How well do first-principles methods describe TlBS2 (R-3m)?

Volume. Calculations give 20.47 Å³/atom with r²SCAN+rVV10 and 21.39 Å³/atom with r²SCAN. Measurements give 20.49 Å³/atom (diffraction).